First-principles data

We ran r²SCAN+rVV10 on CeCdBi2 in I4/mmm and found that its V/N is 28.8 Å³/atom. We ran DFT (r2SCAN) on monoclinic Ba3O2(PO4) in Cm and found that its V/N is 19.1 Å³/atom. We ran DFT (r2SCAN) on tetragonal intermetallic FeRh4Al5 in P4/mmm and found that its V/N is 12.8 Å³/atom. We ran r²SCAN+rVV10 on NaLiIn2I4 in P2/m and found that its V/N is 35.2 Å³/atom. As measured, Co2FeGa (Fm-3m) has a volume of 11.80 Å³/atom (diffraction). We ran DFT (r2SCAN) on Co2FeGa in Fm-3m and found that its V/N is 11.4 Å³/atom. When monoclinic Y2CuPdO6 (yttrium copper palladium oxide) in P2_1/c is calculated with r²SCAN+U, the V/N is 11.4 Å³/atom. We ran DFT (r2SCAN) on trigonal K3CmSb2O6 in P-3m1 and found that its V/N is 19.4 Å³/atom. When hexagonal intermetallic BaNi in P6_3/mmc is calculated with r²SCAN+rVV10, the V/N is 31.9 Å³/atom. When rhombohedral intermetallic W2Co3Ni3 in R32 is calculated with DFT (r2SCAN), the V/N is 11.7 Å³/atom. We ran DFT (r2SCAN) on hexagonal Zr9Mo4S (zirconium molybdenum sulfide) in P6_3/mmc and found that its V/N is 20.4 Å³/atom. When tetragonal ScNbGe (scandium niobium germanide) in P4/nmm is calculated with DFT (r2SCAN), the V/N is 19.0 Å³/atom. When tetragonal Ti3Ge (titanium germanide) in I4/mmm is calculated with DFT (r2SCAN), the V/N is 16.2 Å³/atom. When CsNaAgBr3 in P21/m is calculated with r²SCAN+rVV10, the V/N is 32.7 Å³/atom. When monoclinic C8H12Cl4N4Sn in P2_1/c is calculated with r²SCAN+rVV10, the V/N is 11.5 Å³/atom. We ran DFT (r2SCAN) on tetragonal Sr2RuAuN (strontium ruthenium gold nitride) in P4/mmm and found that its V/N is 22.0 Å³/atom. We ran r²SCAN+rVV10 on triclinic C12H8CuN4O2 in P-1 and found that its V/N is 10.1 Å³/atom. We ran DFT (r2SCAN) on tetragonal Mn2Ni9Te (manganese nickel telluride) in P4/mmm and found that its V/N is 11.8 Å³/atom. We ran DFT (r2SCAN) on tetragonal BaRhIrAs2 (barium rhodium iridium arsenide) in I-4m2 and found that its V/N is 21.4 Å³/atom. We ran r²SCAN+U on monoclinic Mn2Sn3O8 (manganese tin oxide) in C2/m and found that its V/N is 13.0 Å³/atom. We ran r²SCAN+U on triclinic LiBaNpF8 (lithium barium neptunium fluoride) in P1 and found that its V/N is 15.7 Å³/atom. We ran r²SCAN+rVV10 on orthorhombic VSbSe3 in Pnma and found that its V/N is 23.8 Å³/atom. When tetragonal intermetallic YMg2Pd9 in P4/mmm is calculated with DFT (r2SCAN), the V/N is 15.9 Å³/atom. We ran DFT (r2SCAN) on Cs(NH3)NH2 in Pnma and found that its V/N is 11.8 Å³/atom. We ran r²SCAN+rVV10 on C4H6I2S3 in P21/c and found that its V/N is 16.1 Å³/atom. We ran r²SCAN+rVV10 on tetragonal ordered Rb2Se0.8S0.2 in I4/m and found that its V/N is 41.5 Å³/atom. When monoclinic RuIrTe4 (ruthenium iridium telluride) in P2_1/c is calculated with DFT (r2SCAN), the V/N is 22.5 Å³/atom. When monoclinic La6Sb2AsSe3 in C2/m is calculated with r²SCAN+rVV10, the V/N is 30.6 Å³/atom. We ran r²SCAN+U on rhombohedral EuNpO4 (europium neptunium oxide) in R-3m and found that its V/N is 13.1 Å³/atom. We ran DFT (r2SCAN) on tetragonal intermetallic Ba3Ir4Sn16 in I4/mmm and found that its V/N is 27.4 Å³/atom. We ran DFT (r2SCAN) on tetragonal Li2NpPuF8 (lithium neptunium plutonium fluoride) in I-4 and found that its V/N is 13.3 Å³/atom. When cubic intermetallic Nb6InBi in Pm-3 is calculated with DFT (r2SCAN), the V/N is 19.0 Å³/atom. We ran r²SCAN+U on monoclinic Y2VO5 (yttrium vanadium oxide) in C2/c and found that its V/N is 14.0 Å³/atom.